Calculated properties

| Compound | Space group | Case | Theory | Volume [Å³/atom] | observed |
|---|---|---|---|---|---|
| ThAs2O7 | P63/mmc | - | PBE | 22.4 | - |
| calcium ferrite-type NaV2O4 | - | - | r2SCANh | 9.9 | NaV2O4 (C2/c): volume = 11.58 Å³/atom (293 K, diffraction) |
| LaPtBN | P4/nmm | - | PBE | 14.6 | - |
| CaMgPH | P4/nmm | - | PBE | 17.6 | - |
| Zr2Co2In | P4/mbm | ISPIN = 1 | r2SCAN | 16.8 | - |
| HgHfSe2 | P-3m1 | - | r2SCAN+rVV10 | 26.3 | - |
| OsF4 | Fdd2 | - | r2SCAN+rVV10 | 12.7 | - |
| Ni6Fe3Se4S4 | R3m | - | PBE | 15.3 | - |
| KZnAs | P6_3/mmc | - | r2SCAN+rVV10 | 25.7 | volume = 26.43 Å³/atom (diffraction) |
| CuMnSe2 | Pna2_1 | - | r2SCAN+rVV10 | 21.9 | - |
| LuFeCo | Cmcm | - | r2SCAN | 15.3 | - |
| AlSiP | Pnma | - | LAK | 20.9 | - |
| alpha-UO3 | P-3m1 | - | r2SCAN+U | 12.8 | UO3 (Pm-3m): volume = 18.06 Å³/atom (diffraction) |
| YScH4 | P4/mmm | - | r2SCAN | 10.3 | - |
| LiReO4 | P31c | - | r2SCAN+rVV10 | 22.0 | LiReO4 (P-1): volume = 14.47 Å³/atom (diffraction) |
| BaNb3O6 | P4/mmm | - | r2SCAN | 13.7 | BaNb3O6 (R3m): volume = 13.19 Å³/atom (diffraction) |
| Ba2CdO2S | P6_3mc | - | r2SCAN | 23.2 | - |
| HPO3 | C222_1 | - | r2SCAN+D4 | 10.8 | - |
| BeSiP2 | I-42d | - | r2SCANh | 16.6 | - |
| ZrFe5Pt4 | P4/m | - | r2SCAN | 14.4 | - |
| Zr2Co3Ni | R-3m | - | r2SCAN | 14.0 | - |
| Cu5Sn2Te7 | C2 | - | PBE | 28.9 | - |
| TiGa | I4_1/amd | - | r2SCAN | 15.8 | - |
| CsTaSe5 | Cmc21 | - | r2SCAN+rVV10 | 38.4 | - |
| Cs2Li2GeO4 | P-1 | - | r2SCAN | 16.7 | volume = 16.72 Å³/atom (diffraction) |
| Hg2O | P2_1/c | - | PBEsol | 19.2 | - |
| ordered TlMg0.5Zn0.5F3 | P4/mmm | - | r2SCAN | 13.8 | - |
| MnTiBr5 | P2/c | - | r2SCAN+U+rVV10 | 28.0 | - |
| FeScF6 | R-3 | - | r2SCAN | 14.0 | - |
| Cs18Cu5O6Te6 | P-1 | - | r2SCAN | 41.0 | - |
| H2TeO4 | P2_1/c | - | r2SCAN+rVV10 | 9.6 | - |
| Na3La2YGe3 | Amm2 | - | r2SCAN | 25.6 | - |